Simulation summary

formula & space group & system & method & remark & result & experiment \\
\hline
La4Sc & R-3m & at 1 GPa & HSE06 & - & volume 34.4 Å³ per atom & - \\
Ge3TeSe8 & R-3m & on the lattice of Sn3TeSe8 & rVV10 & without LO-TO splitting & highest zone-center phonon 223 cm⁻¹ & - \\
RuTi₃ & Pm3̄n, #223 & - & PBEsol & - & density of states within about 0.2 eV of the Fermi level 1.422 states/eV per atom & - \\
ordered Ti₀.₅Hf₀.₅Ga₀.₅Al₀.₅ & Pmmm, #47 & - & PBEsol & - & lowest optical phonon at the zone centre (negative if imaginary) 137.1 cm⁻¹ & - \\
rubidium azide (RbN₃) & R3̄m, #166 & - & mBEEF & doubtful & hole mass (harmonic mean over directions) 2.549 m_e & - \\
AuP & Imma, #74 & - & PBEsol & - & volume 20.2 Å³ per atom & - \\
strontium mononitride (SrN) & C2/m, #12 & - & PBEsol & - & volume 20.7 Å³ per atom & - \\
GaAg₂BS₄ & I4̄, #82 & - & HSE06 & - & electron effective mass 0.22 electron masses & - \\
GaRuSc & P6̄2m, #189 & - & r2SCAN+SOC & - & formation energy -0.68 eV per atom & - \\
Mg2Hg3SeTe4 & R3m & - & r2SCANh & - & calculated band gap 0.48 eV & - \\
NiCoY₂Se₆ & R3̄, #148 & - & PET-OMat-S (machine-learned potential) & - & volume 20.0 Å³ per atom & - \\
Ca6HfSe2S6 & Fm-3m & - & MACE-MPA-0 (machine-learned potential) & - & volume 25.5 Å³ per atom & - \\
Al₆TaW & C2/m, #12 & - & LDA & doubtful: it includes the strain energy of another functional's geometry & formation energy -0.22 eV per atom & - \\
Ba3Sr & P-6m2 & - & PBEsol & - & volume 56.4 Å³ per atom & - \\
ZnNi₂Y & P6₃/mmc, #194 & - & HSE06 & doubtful: it includes the strain energy of another functional's geometry & formation energy -0.40 eV per atom & - \\
trichloroborane (BCl₃) & P6₃/m, #176 & at 1 GPa & rVV10 & - & volume 22.7 Å³ per atom & BCl3 (P63/m) at ambient pressure: volume 26.21 Å³/atom (diffraction) \\
Si₆GeSn₅ & P3m1, #156 & - & PET-MAD-S 1.6 (machine-learned potential) & - & volume 26.3 Å³ per atom & - \\
Sn₂Co₂Sr & I4/mmm, #139 & - & PBEsol & - & formation energy -0.21 eV per atom & - \\
AlScF₆ & Fm3̄m, #225 & on the lattice of YAlF6 & r2SCAN+D3(BJ) & - & static dielectric constant 7.8 & - \\
ordered Si₀.₅Ge₀.₅ & R3̄m, #166 & -1.5% biaxial strain in the (0001) plane & PBEsol on HSE06 bands+SOC & doubtful & hole mobility at 300 K (mean over directions) 5004 cm²/(V s); hole mobility at 300 K (in the strained plane, on average) 6964 cm²/(V s); hole mobility at 300 K (normal to the strained plane) 1085 cm²/(V s) & - \\
CaZrSb & P4/nmm & - & HSE06 & - & density of states within about 0.2 eV of the Fermi level 0.243 states/eV per atom & - \\
La2NSeF & C2/m & - & r2SCAN & - & lattice constant a 13.56 Å; lattice constant b 4.074 Å; lattice constant c 9.866 Å; density 5.852 g/cm³; mean distance to the nearest neighbour 2.539 Å; β of the conventional cell 125.7 ° & - \\
ordered K₀.₅Na₀.₅PbBr₃ & R3, #146 & +0.8% uniaxial strain along [1-100] & r2SCAN+rVV10 & - & calculated smallest direct gap 3.213 eV & - \\
Co₂RuV & P4/mmm, #123 & - & HISS & - & volume 11.2 Å³ per atom & - \\